First-principles data

Sb2OTe2 (P4/nmm) by PBE+D3(BJ) -> mean atomic volume 25.7 Å3/atom
orthorhombic CrVO4 (Cmcm), -0.5% uniaxial strain along [001] by GGA-PBE -> mean atomic volume 11.8 Å3/atom [measured: unstrained CrVO4 (Cmcm): volume = 11.38 Å³/atom (diffraction)]
La₃AgSiS₇ (P6₃) by GGA-PBE -> mean atomic volume 23.2 Å3/atom [measured: volume = 22.67 Å³/atom (293 K, diffraction)]
CaHfCd₄Sb₄ (P2/m) by GGA-PBEsol -> mean atomic volume 26.2 Å3/atom
Pb4C3Ge (Amm2) by r²SCAN -> mean atomic volume 21.9 Å3/atom
t-Te, +1% strain applied along the [11̄00] axis by MACE-MPA-0+D3(BJ) (machine-learned potential) (remark: doubtful: it relaxed to a cell whose proportions differ from the given one's by over 8%) -> mean atomic volume 30.9 Å3/atom [measured: unstrained Te (P3121): volume = 33.99 Å³/atom (diffraction)]
rutile NbO₂ by DFT-LDA -> mean atomic volume 11.7 Å3/atom [measured: NbO2 (I41/a): volume = 11.59 Å³/atom (diffraction)]
SnGe₅ (P3m1), at 1.5 GPa by MACE-MPA-0 (machine-learned potential) -> mean atomic volume 24.7 Å3/atom
Heusler Ru₂FeSn by rev-vdW-DF2 -> mean atomic volume 14.8 Å3/atom [measured: volume = 14.91 Å³/atom (diffraction)]
KSrCO₃F (P6̄m2), +3% strain applied along the [0001] axis by GGA-PBEsol -> mean atomic volume 16.3 Å3/atom [measured: unstrained KSrCO3F (P-6m2): volume = 16.07 Å³/atom (293 K, diffraction)]
CuGeO₂ (P4/nmm) by rev-vdW-DF2 -> mean atomic volume 13.4 Å3/atom
Mo3ReS5Se3 (Pm), +2% uniaxial strain along [010] by PBE+D3(BJ) -> mean atomic volume 18.3 Å3/atom
Ag₂Se (Cmcm), input structure: Cmcm, No. 63 by GGA-PBEsol -> mean atomic volume 21.6 Å3/atom [measured: Ag2Se (P212121): volume = 19.80 Å³/atom (diffraction)]
Sr₃Ga (Fm3̄m) by r²SCAN -> mean atomic volume 37.8 Å3/atom
Zn₃As₂ (Pn3̄m) by LAK (remark: doubtful: the cell may not be fully relaxed) -> mean atomic volume 21.0 Å3/atom [measured: volume = 19.61 Å³/atom (diffraction)]
NbP (P6̄m2) by optB88-vdW -> mean atomic volume 16.3 Å3/atom
ZrMoCN (P3̄m1) by PET-MAD-S 1.6 (machine-learned potential) -> mean atomic volume 11.8 Å3/atom
NaMnO₂ (P1̄), (001) plane strained biaxially by -2% by MACE-MPA-0+D3(BJ) (machine-learned potential) -> mean atomic volume 10.8 Å3/atom [measured: unstrained NaMnO2 (C2/m): volume = 10.70 Å³/atom (diffraction)]
Si₅GeSb₈ (Pm) by GGA-PBE -> mean atomic volume 33.2 Å3/atom
Hg₂STe (R3m) by Stillinger-Weber (force field) -> mean atomic volume 29.0 Å3/atom
trigonal GeSb₄Te₇ by rev-vdW-DF2 -> mean atomic volume 31.6 Å3/atom
Pb4SeTe3 (R-3m) by PET-MAD-S 1.6 (machine-learned potential) -> mean atomic volume 33.7 Å3/atom
CoPd (P3m1), +1.2% strain applied along the [0001] axis by PET-OMat-S (machine-learned potential) -> mean atomic volume 13.4 Å3/atom
ZrSiC₂ (P3m1), (0001) plane strained biaxially by -1.6% by r²SCAN -> mean atomic volume 13.0 Å3/atom